Simulation summary

We ran DFT (LDA) on a 2D sheet of monoclinic HfPtS₃Se (Pm) (1L) (remark: doubtful) and found that its electron affinity is 5.45 eV. We ran OFR2 on a (1 0 0) slab of tetragonal SrPd₂ZnAl (I4̄m2) (6.3 Å slab) and found that its work function is 3.65 eV. We ran DFT (r2SCAN) on monoclinic Sr₂CaCu₃O₆ (C2/m) and found that its transverse speed of sound in a polycrystal is 3.646 km/s and its elastic Debye temperature is 517.5 K. We ran DFT (r2SCAN) on V_{S}⁰ (site 2 of 5) in orthorhombic Pb₇S₅SeTe (Imm2) (28 atoms per supercell) and found that its mean outward shift of the defect site's first shell of neighbours is -0.061 Å and its largest shift of a host atom is 0.117 Å. When monoclinic Nb₉Bi₂S₁₆ (Cm) (pair arrangement: intermediate) is calculated with rMS-RPBEl, the density of states within about 0.4 eV of the Fermi level is 0.505 states/eV per atom. We ran DFT (r2SCAN) on V_{Mg}⁰ (next to 3 Hf, 3 Mg and 8 Pt) in trigonal Mg₂HfPt₃ (P3̄m1) (36-atom cell, μi = μi(pure element)) and found that its formation energy is 2.44 eV. In experiments on undoped InS (Pnnm), the band gap is 1.9 eV (single crystal, 300 K, optical measurements). We ran DD-RSH-CAM on Ni_{S} in orthorhombic indium monosulfide (Pnnm) (1/16 substitution) and found that its theoretical widest gap near the Fermi level is 2.089 eV and its theoretical gap between filled and empty levels is 2.089 eV. We ran hybrid DFT (HSE06) on a (1 0 0) slab of monoclinic TlHfS₂Cl (P2₁/m) (16.0 Å slab) and found that its mean distance to the nearest neighbour is 2.614 Å, its distance between the film's outermost nuclei is 14.17 Å and its shortest distance between two atoms is 2.429 Å. When a (101̄0) slab of hexagonal IrCo₅ (P6̄2m) (3.8 Å slab) is calculated with hybrid DFT (HSE06) (remark: doubtful: the run may have ended in a false, metastable or unconverged electronic or spin state), the work function is 4.05 eV. We ran hybrid DFT (HSE06) on a (1 1 0) slab of tetragonal Y₄PtIn₃ (P4/mmm) (10.0 Å slab) and found that its theoretical band gap is 0.00 eV. When orthorhombic ordered Zr₀.₅Ti₀.₅V₂N (Imma) is calculated with SG4, the formation energy is -0.92 eV per atom. We ran DFT (LDA) on a (1 1 0) slab of tetragonal CaSc₄Pd₅ (P4/mmm) (7.0 Å slab) (remark: doubtful: it includes the strain energy of another functional's geometry) and found that its surface energy is 1.43 J/m². We ran DFT (r2SCAN) on the (001) surface of IrAl3 (Cmcm) (12.7 Å film) and found that its work function is 4.35 eV. We ran hybrid DFT (HSE06) on a neutral Mo interstitial in CaMo6Te6 (P-6) (26-atom cell) (remark: doubtful: the moment doesn't fit the electron count, so bands are partly filled on this k-mesh) and found that its theoretical gap between filled and empty levels is 0.000 eV, its net spin moment of the cell is 3.75 μB and its largest spin moment on one atom is 3.642 μB. We ran DFT (LDA) on Ca_{Rb} in monoclinic RbKAuSb (P2₁/m) (1/8 substitution) (remark: doubtful) and found that its net spin moment of the cell is 0.001 μB and its largest spin moment on one atom is 0.000 μB. We ran r2SCAN+SOC on a (1 1 0) slab of cubic Y₂RhPd (Fm3̄m) (7.3 Å slab) (remark: doubtful) and found that its density of states within about 0.2 eV of the Fermi level is 0.709 states/eV per atom.